DFT results

GW (G0W0@PBEsol) run on LiF in Fm-3m, at 6 GPa finished: calculated band gap = 14.22 eV; vs lab value: LiF (Fm-3m) at ambient pressure: band gap 13.6 eV (direct)
PET-MAD-S 1.6 (machine-learned potential) run on TaHfC2 in P4/mmm (remark: without LO-TO splitting) finished: top optical phonon = 609 cm-1
r²SCAN run on CaNi2P2 in I4/mmm finished: resistivity times mean free path, ρλ (along c) = 10.12 10⁻¹⁶ Ω m²
PBEsol run on ZnO (zinc oxide) in F-43m, under 3 GPa finished: lattice constant a = 4.521 Å, density = 5.848 g/cm³, mean distance to the nearest neighbour = 1.958 Å, shortest distance from Zn to its first shell of neighbours = 1.958 Å, longest distance from Zn to its first shell of neighbours = 1.958 Å, change in volume = -1.925 %; vs lab value: ZnO (P63mc) at ambient pressure: density 5.606 g/cm³ (bulk); ZnO (zinc blende, F-43m) at ambient pressure: a = 4.463 Å
PBEsol run on CsO3Cl in R3m finished: shear modulus (Hill average) = 8.42 GPa, Young's modulus (Hill average) = 21.42 GPa, elastic constant C11 = 33.54 GPa, elastic constant C12 = 12.35 GPa, elastic constant C13 = 10.31 GPa
PBEsol run on Cu2AlInTe4 in I-4 finished: calculated band gap = 0.54 eV
HSE06@PBE run on GaAlN2 in P4/mmm, ε_[001] = -1%, uniaxial finished: calculated band gap = 2.40 eV
PBEsol+D3(BJ) run on hcp zinc, +2.4% biaxial strain parallel to (0001) finished: energy relative to the unstrained cell = 6.954 meV/atom, mean in-plane stress, positive in tension = 3.001 GPa
PBEsol run on rock-salt RbI in Fm-3m finished: shear modulus (Hill average) = 5.26 GPa, Young's modulus (Hill average) = 13.60 GPa, elastic constant C11 = 27.26 GPa, elastic constant C12 = 2.89 GPa, elastic constant C44 = 2.75 GPa, highest zone-centre vibration of the computed cell = 77.21 cm⁻¹; vs lab value: shear modulus 5.02 GPa (rock salt, 300 K, Hill average of measured single-crystal constants, ultrasonic pulse), Young's modulus 13.04 GPa (NaCl structure, polycrystal, 298 K, Voigt-Reuss-Hill average of single-crystal constants, from single-crystal elastic constants), C11 25.8 GPa (295 K), C12 3.82 GPa (cubic, single crystal, 300 K), C44 2.8 GPa (rock-salt)
r²SCAN run on LiAuSn in P63/mmc finished: density of states within about 0.2 eV of the Fermi level = 0.262 states/eV per atom
r²SCAN run on bcc lithium finished: phonon-limited resistivity at 300 K = 9.9 μΩ cm; vs lab value: resistivity 8.55 μΩ cm (bcc, 273 K)
PET-OMAD-S (machine-learned potential) run on AlBPSb in P3m1 finished: elastic constant C44 = 33.89 GPa, Poisson's ratio (Hill average) = 0.264, Vickers hardness (empirical estimate) = 7.392 GPa, longitudinal speed of sound in a polycrystal = 6.082 km/s, transverse speed of sound in a polycrystal = 3.446 km/s, elastic Debye temperature = 426.2 K
PET-OMAD-S+D3(BJ) (machine-learned potential) run on MgCdS2 in P3m1, ε_[0001] = +1.5%, uniaxial finished: mean lattice thermal conductivity at 300 K = 9.908 W/(m K), lattice thermal conductivity across the c axis at 300 K = 10.63 W/(m K), lattice thermal conductivity along the c axis at 300 K = 8.453 W/(m K), mean lattice thermal conductivity at 300 K with a single isotope of each element = 10.20 W/(m K)
PBEsol run on Na2O in Fm-3m finished: calculated smallest direct gap = 1.950 eV
LDA run on Li2RhIn in F-43m finished: volume = 14.5 Å³/atom
PBEsol run on Ti2VCN2 in P3m1 finished: resistivity times mean free path, ρλ (in the basal plane) = 8.705 10⁻¹⁶ Ω m², resistivity times mean free path, ρλ (along c) = 9.762 10⁻¹⁶ Ω m², Poisson's ratio (Hill average) = 0.221, longitudinal speed of sound in a polycrystal = 10.14 km/s, transverse speed of sound in a polycrystal = 6.067 km/s, elastic Debye temperature = 955.7 K
r2SCAN+rVV10 run on α-calcium fluoride (remark: without LO-TO splitting) finished: top optical phonon = 341 cm-1; vs lab value: highest zone-centre phonon 323 cm⁻¹ (fluorite, single crystal, 300 K, Raman spectroscopy)
PBE run on A15 V3Si in Pm-3n, at 12 GPa finished: calculated band gap = 0.00 eV; vs lab value: V3Si (Pm-3n) at ambient pressure: band gap 0 eV (a metal, no gap)
PBEsol run on B2 PdCu in Pm-3m, at 20 GPa finished: lattice constant a = 2.877 Å, density = 11.85 g/cm³, mean distance to the nearest neighbour = 2.492 Å, shortest distance from Cu to its first shell of neighbours = 2.492 Å, longest distance from Cu to its first shell of neighbours = 2.492 Å, change in volume = -8.264 %; vs lab value: PdCu (CsCl type, Pm-3m) at ambient pressure: a = 2.988 Å
PBE run on B2 WMo in Pm-3m finished: volume = 16.0 Å³/atom
PBE run on calcite-type cadmium carbonate finished: energy of formation = -1.32 eV/atom; vs lab value: formation enthalpy -750.6 kJ/mol (otavite, 298 K)
LDA run on LaGa6 in Pm-3m (remark: doubtful) finished: density of states within about 0.2 eV of the Fermi level = 0.441 states/eV per atom
PBE run on hcp Ag in P63/mmc finished: volume = 17.9 Å³/atom; vs lab value: volume 17.81 Å³/atom (diffraction)
PBEsol run on half-Heusler ScNiSb, under 10 GPa finished: volume = 17.0 Å³/atom
PBEsol run on AuAl3 in P63/mmc finished: volume = 17.6 Å³/atom
PBEsol run on CdHgS2 in P-4m2 finished: shear modulus (Hill average) = 16.60 GPa, Young's modulus (Hill average) = 45.64 GPa, elastic constant C11 = 89.66 GPa, elastic constant C12 = 38.82 GPa, elastic constant C13 = 54.75 GPa
HSE06@PBE run on Rb3Sb (rubidium antimonide) in Fm-3m, constrained to the K3Sb lattice finished: calculated smallest direct gap = 1.964 eV; vs lab value: unstrained Rb3Sb (β, Fm-3m): band gap 1.0 eV
r²SCAN run on cubic lutetium dihydride, under 4 GPa finished: calculated band gap = 0.00 eV; vs lab value: LuH2 (cubic fluorite, Fm-3m) at ambient pressure: band gap 0 eV (metallic, no gap)
PBEsol run on HfPtSi in F-43m finished: bulk modulus = 174 GPa
PET-OMAD-S (machine-learned potential) run on B2 ruthenium monosilicide, ε_[110] = -1.5%, uniaxial finished: volume = 12.2 Å³/atom
BLYP run on B2 cobalt aluminide, ε_[110] = +1.5%, uniaxial finished: volume = 12.0 Å³/atom
PBE run on zinc-blende boron arsenide, under 9 GPa finished: volume = 13.2 Å³/atom; vs lab value: BAs (F-43m) at ambient pressure: volume 13.63 Å³/atom (diffraction)